Q: What does Boltzmann equation in r2SCAN give for MgTiF6 [R-3] (temperature: 300)?
A: The Tr(κ$_L$)/3 (r2SCAN, T = 300 K) is 4.2 W/m·K, the lowest principal lattice thermal conductivity at room temperature from the phonon Boltzmann equation with r2SCAN force constants is 3.78 W/m·K, the max-to-min anisotropy ratio of the phonon thermal conductivity at room temperature from r²SCAN BTE calculations is 1.30, the mean relative phonon linewidth at room temperature (BTE, r2SCAN) is 3.09 % and the ratio of coherence conductivity κ$_c$ to total lattice thermal conductivity κ$_L$ at room temperature (BTE with the r2SCAN functional) is 10.76 %.

Task: estimate the Boltzmann equation in r2SCAN result for Ag$_2$BiZn$_2$GaTe$_2$O$_{12}$ [I4$_1$/acd] (temperature: 300).
Answer: Tr(κ$_L$)/3 (r2SCAN, T = 300 K) 1.44 W/m·K, lowest principal lattice thermal conductivity at room temperature from the phonon Boltzmann equation with r2SCAN force constants 1.16 W/m·K, max-to-min anisotropy ratio of the phonon thermal conductivity at room temperature from r²SCAN BTE calculations 1.35, mode-averaged phonon linewidth normalized by frequency at room temperature with the r2SCAN meta-GGA 4.2 % and ratio of coherence conductivity κ$_c$ to total lattice thermal conductivity κ$_L$ at room temperature (BTE with the r2SCAN functional) 37.41 %

Q: What does Boltzmann equation in r2SCAN give for MgBe$_2$Sc$_2$Ti$_2$O$_{10}$ [P2$_1$/c] (temperature: 300)?
A: The Tr(κ$_L$)/3 (r2SCAN, T = 300 K) is 8.5 W/m·K, the lowest principal lattice thermal conductivity at room temperature from the phonon Boltzmann equation with r2SCAN force constants is 7.55 W/m·K, the max-to-min anisotropy ratio of the phonon thermal conductivity at room temperature from r²SCAN BTE calculations is 1.25, the mean relative phonon linewidth at room temperature (BTE, r2SCAN) is 1.76 % and the ratio of coherence conductivity κ$_c$ to total lattice thermal conductivity κ$_L$ at room temperature (BTE with the r2SCAN functional) is 10.19 %.

Q: What does Boltzmann equation in r2SCAN give for YTa2NbO6 [Cmcm] (temperature: 300)?
A: The Tr(κ$_L$)/3 (r2SCAN, T = 300 K) is 21.8 W/m·K, the lowest principal lattice thermal conductivity at room temperature from the phonon Boltzmann equation with r2SCAN force constants is 9.36 W/m·K, the max-to-min anisotropy ratio of the phonon thermal conductivity at room temperature from r²SCAN BTE calculations is 3.01, the mean relative phonon linewidth at room temperature (BTE, r2SCAN) is 0.46 % and the ratio of coherence conductivity κ$_c$ to total lattice thermal conductivity κ$_L$ at room temperature (BTE with the r2SCAN functional) is 0.68 %.

Task: estimate the Boltzmann equation in r2SCAN result for BeGeS2Cl2 [I-42d] (temperature: 300).
Answer: Tr(κ$_L$)/3 (r2SCAN, T = 300 K) 1.14 W/m·K, lowest principal lattice thermal conductivity at room temperature from the phonon Boltzmann equation with r2SCAN force constants 1.07 W/m·K, max-to-min anisotropy ratio of the phonon thermal conductivity at room temperature from r²SCAN BTE calculations 1.21, mean relative phonon linewidth at room temperature (BTE, r2SCAN) 1.30 % and ratio of coherence conductivity κ$_c$ to total lattice thermal conductivity κ$_L$ at room temperature (BTE with the r2SCAN functional) 16.00 %

Q: What does Boltzmann equation in r2SCAN give for SmLuO$_2$(O$_2$) [Cm] (temperature: 300)?
A: The Tr(κ$_L$)/3 (r2SCAN, T = 300 K) is 13.4 W/m·K, the lowest principal lattice thermal conductivity at room temperature from the phonon Boltzmann equation with r2SCAN force constants is 11.76 W/m·K, the max-to-min anisotropy ratio of the phonon thermal conductivity at room temperature from r²SCAN BTE calculations is 1.26, the mean relative phonon linewidth at room temperature (BTE, r2SCAN) is 1.52 % and the ratio of coherence conductivity κ$_c$ to total lattice thermal conductivity κ$_L$ at room temperature (BTE with the r2SCAN functional) is 1.10 %.

Task: estimate the Boltzmann equation in r2SCAN result for CsZr$_4$O$_4$(AsO$_4$)$_3$ [P$\bar{4}$2m] (temperature: 300).
Answer: Tr(κ$_L$)/3 (r2SCAN, T = 300 K) 1.52 W/m·K, lowest principal lattice thermal conductivity at room temperature from the phonon Boltzmann equation with r2SCAN force constants 1.50 W/m·K, max-to-min anisotropy ratio of the phonon thermal conductivity at room temperature from r²SCAN BTE calculations 1.03, mean relative phonon linewidth at room temperature (BTE, r2SCAN) 2.06 % and ratio of coherence conductivity κ$_c$ to total lattice thermal conductivity κ$_L$ at room temperature (BTE with the r2SCAN functional) 11.20 %

Task: estimate the Boltzmann equation in r2SCAN result for AlTaO$_4$ [I4$_1$md] (temperature: 300).
Answer: Tr(κ$_L$)/3 (r2SCAN, T = 300 K) 10.9 W/m·K, lowest principal lattice thermal conductivity at room temperature from the phonon Boltzmann equation with r2SCAN force constants 10.62 W/m·K, max-to-min anisotropy ratio of the phonon thermal conductivity at room temperature from r²SCAN BTE calculations 1.04, mean relative phonon linewidth at room temperature (BTE, r2SCAN) 1.88 % and ratio of coherence conductivity κ$_c$ to total lattice thermal conductivity κ$_L$ at room temperature (BTE with the r2SCAN functional) 4.37 %
Experiment gives AlTaO4 (C2/m) a thermal conductivity of 3.9 W/(m K) (polycrystal, 94.5% dense, 298 K, laser flash with DSC heat capacity).